GGA-PBE run on cubic MoOsTa2 (space group Fm-3m) finished: D(E) averaged from about 0.2 eV below to about 0.2 eV above EF = 0.269 states/eV per atom, average band velocity magnitude at EF = 5.212 10⁵ m/s
LAK run on orthorhombic AuTh (space group Cmcm) finished: D(E) averaged from about 0.2 eV below to about 0.2 eV above EF = 1.053 states/eV per atom, average band velocity magnitude at EF = 3.208 10⁵ m/s
RPBE run on tetragonal Pt2Si (space group I4/mmm), biaxial ε∥ = +0.8%, (110) plane finished: D(E) averaged from about 0.2 eV below to about 0.2 eV above EF = 0.254 states/eV per atom, average band velocity magnitude at EF = 10.48 10⁵ m/s
GGA-PBE run on tetragonal Co2HfSi2 (space group I4/mmm), biaxial ε∥ = -1.6%, (001) plane finished: D(E) averaged from about 0.2 eV below to about 0.2 eV above EF = 0.456 states/eV per atom, E_strain = 7.690 meV atom⁻¹, average in-plane stress (tensile positive) = -5.976 GPa
AM05 run on orthorhombic PdPt3 (space group Cmmm), -1% uniaxial deformation along [100] finished: D(E) averaged from about 0.2 eV below to about 0.2 eV above EF = 1.826 states/eV per atom
GGA-PBE run on tetragonal Bi2CoO6Ru (space group P4/mmm) finished: D(E) averaged from about 0.2 eV below to about 0.2 eV above EF = 0.688 states/eV per atom, electron spin polarization in an energy window around EF = -45.56 %, maximum local spin moment = 2.018 μ_B
MS2 run on CsCl-type PdMg (space group Pm-3m) finished: D(E) averaged from about 0.2 eV below to about 0.2 eV above EF = 0.439 states/eV per atom, average band velocity magnitude at EF = 5.937 10⁵ m/s
GGA-PBEsol run on monoclinic Au3InSb (space group P2/m), -3% uniaxial deformation along [001] finished: D(E) averaged from about 0.2 eV below to about 0.2 eV above EF = 0.358 states/eV per atom, uniaxial stress σ (positive in tension) = -1.699 GPa
WC run on PtNi3Si4 (space group Pm) finished: D(E) averaged from about 0.2 eV below to about 0.2 eV above EF = 0.280 states/eV per atom
SCAN run on rhombohedral CuINZn (space group R3m) finished: D(E) averaged from about 0.2 eV below to about 0.2 eV above EF = 0.738 states/eV per atom, average band velocity magnitude at EF = 3.000 10⁵ m/s
GGA-PBEsol run on L12 Fe3Ge finished: D(E) averaged from about 0.2 eV below to about 0.2 eV above EF = 0.770 states/eV per atom, average band velocity magnitude at EF = 2.393 10⁵ m/s, electron spin polarization in an energy window around EF = -65.52 %, maximum local spin moment = 2.107 μ_B; vs experiment: ordered moment 2.2 μB (for Fe, by magnetisation measurements)
rev-vdW-DF2 run on Ti2CTe2 (space group I4/mmm) finished: D(E) averaged from about 0.2 eV below to about 0.2 eV above EF = 0.793 states/eV per atom
vdW-DF run on rhombohedral Hf2Se6Ti (space group R-3), +1.2% uniaxial deformation along [11-20] (remark: doubtful) finished: D(E) averaged from about 0.2 eV below to about 0.2 eV above EF = 0.090 states/eV per atom
r2SCAN+rVV10 run on hexagonal Mo3N4W (space group P-6m2) finished: D(E) averaged from about 0.2 eV below to about 0.2 eV above EF = 0.323 states/eV per atom
GGA-PBEsol run on tetragonal Al2BaO6Pb (space group P4/mmm) finished: D(E) averaged from about 0.2 eV below to about 0.2 eV above EF = 0.454 states/eV per atom
GGA-PBE run on hexagonal AlSnZr4 (space group P-6m2) finished: D(E) averaged from about 0.2 eV below to about 0.2 eV above EF = 0.808 states/eV per atom
SCAN run on rhombohedral C5HfNb2Ta2 (space group R3m) finished: D(E) averaged from about 0.2 eV below to about 0.2 eV above EF = 0.272 states/eV per atom
DFT-LDA run on B2 CuSc (space group Pm-3m) finished: D(E) averaged from about 0.2 eV below to about 0.2 eV above EF = 0.652 states/eV per atom, average band velocity magnitude at EF = 4.993 10⁵ m/s
GGA-PBE run on monoclinic Fe2Pd (space group C2/c) finished: D(E) averaged from about 0.2 eV below to about 0.2 eV above EF = 0.882 states/eV per atom, electron spin polarization in an energy window around EF = -67.80 %, maximum local spin moment = 2.775 μ_B
GGA-PBEsol run on monoclinic Fe2SSe (space group P21/m), uniaxial strain ∥ [100]: -3%, transverse dimensions constant (remark: doubtful) finished: D(E) averaged from about 0.2 eV below to about 0.2 eV above EF = 0.400 states/eV per atom
SCAN run on hexagonal Fe7Ru (space group P-6m2), at a pressure of 4 GPa (remark: doubtful) finished: D(E) averaged from about 0.2 eV below to about 0.2 eV above EF = 1.032 states/eV per atom
GGA-PBEsol run on orthorhombic CrGe2Sc (space group Cmcm) finished: D(E) averaged from about 0.2 eV below to about 0.2 eV above EF = 0.784 states/eV per atom, electron spin polarization in an energy window around EF = -6.82 %, maximum local spin moment = 1.533 μ_B
LAK run on orthorhombic N5NbTi2Zr2 (space group Immm), biaxial ε∥ = +3%, (100) plane finished: D(E) averaged from about 0.2 eV below to about 0.2 eV above EF = 0.384 states/eV per atom
LDA (VWN) run on Si2CGe (space group P-4m2), -2% biaxial strain in the (001) plane finished: D(E) averaged from about 0.2 eV below to about 0.2 eV above EF = 0.243 states/eV per atom
r²SCAN run on monoclinic Mo2S2Sb (space group P21/m), biaxial ε∥ = -1%, (001) plane finished: D(E) averaged from about 0.2 eV below to about 0.2 eV above EF = 0.307 states/eV per atom
GGA-PBEsol run on CSi3 (space group C2/m) finished: D(E) averaged from about 0.2 eV below to about 0.2 eV above EF = 0.128 states/eV per atom
TPSS run on MnP-type NiSi (space group Pnma), at 10 GPa finished: D(E) averaged from about 0.2 eV below to about 0.2 eV above EF = 0.230 states/eV per atom
PW91 run on α-Sn (space group Fd-3m) finished: D(E) averaged from about 0.2 eV below to about 0.2 eV above EF = 0.061 states/eV per atom
r²SCAN run on ZrTi2N3 (space group Immm), -3% uniaxial strain along [010] finished: D(E) averaged from about 0.2 eV below to about 0.2 eV above EF = 0.398 states/eV per atom
PW91 run on orthorhombic Ge2Ta (space group Fddd) finished: D(E) averaged from about 0.2 eV below to about 0.2 eV above EF = 0.397 states/eV per atom
GGA-PBE run on cubic AlAuGa (space group F-43m), biaxial ε∥ = +3%, (001) plane finished: D(E) averaged from about 0.2 eV below to about 0.2 eV above EF = 0.303 states/eV per atom, average band velocity magnitude at EF = 10.63 10⁵ m/s
GGA-PBEsol run on rhombohedral CHfNV (space group R3m), biaxial ε∥ = -1.5%, (0001) plane finished: D(E) averaged from about 0.2 eV below to about 0.2 eV above EF = 0.407 states/eV per atom, average band velocity magnitude at EF = 4.282 10⁵ m/s, E_strain = 8.541 meV atom⁻¹, average in-plane stress (tensile positive) = -9.109 GPa